Simulation summary

monoclinic W3GeSi5 (0 0 1) [C2], 13.3 Å thick film by GGA-PBEsol → surface formation energy 2.2 J/m2
tetragonal Pt2Si [I4/mmm] by GGA-PBEsol → atomic volume 15 Å³ per atom; vs experimental value: volume = 15.49 Å³/atom (diffraction)
Ba2ZrTiO6 [Fm-3m], Nb substituting for Ti, 1 in 4 by PBE+U (remark: doubtful) → total spin magnetic moment of the cell 0.002 Bohr magnetons, maximum atom-resolved spin moment 0.000 Bohr magnetons
trigonal TaMoN2 (10-10) [P-3m1], 10.0 Å thick film by LDA → electron work function 4.5 eV
trigonal GaAl2PAs2 (11-20) [P3m1], 4.0 Å thick film by PBE0@PBE → VBM depth below vacuum 6.4 eV
LiF (0 0 1), 17.6 Å thick film by HSE06+D3(BJ) → VBM depth below vacuum 9.3 eV; vs experimental value: LiF (Fm-3m): ionisation energy = 12 eV (photoemission threshold, Eg + Ea)
4H-SiC [P63mc] by HSE06@PBE → calculated Eg (direct) 4.431 eV; vs experimental value: SiC (3C, F-43m): smallest direct gap = 6.0 eV (298 K)
tetragonal IrPdGe (1 0 0) [P4/nmm], 7.7 Å thick film by GGA-PBEsol → average nearest-neighbor distance ⟨dNN⟩ 2.468 Å, slab thickness d between the centres of the outermost atoms 5.944 Å, minimum nearest-neighbour distance 2.442 Å
spinel CdCr2S4 [Fd-3m], Co substituting for Cr, 12.5% Co by HSE → total spin magnetic moment of the cell 21 Bohr magnetons, maximum atom-resolved spin moment 3.115 Bohr magnetons
chalcopyrite CdSnAs2 [I-42d], (110) surface, 8.7 Å film by WC → VBM depth below vacuum 4.8 eV
KSbO3 [R-3], (11-20) surface, 5.5 Å film by GGA-PBE → VBM depth below vacuum 6.1 eV
Sr2ZrTiO6 [Fm-3m] by WC → formation energy from the elements -3.3 eV/atom
trigonal SrGa2H2 (11-20) [P-3m1], 4.4 Å thick film by MS2 → VBM depth below vacuum 3.5 eV
rhombohedral WSSe [R3m], sheet, 2-layer by GGA-PBEsol → hole effective mass mh* harmonically averaged over directions 1.089 m₀
orthorhombic ordered Ge0.7Si0.3 [Imm2] by GGA-PBEsol → atomic volume 22 Å³ per atom
HfTi2NiSi4 [Pm] by GGA-PBEsol → atomic volume 15 Å³ per atom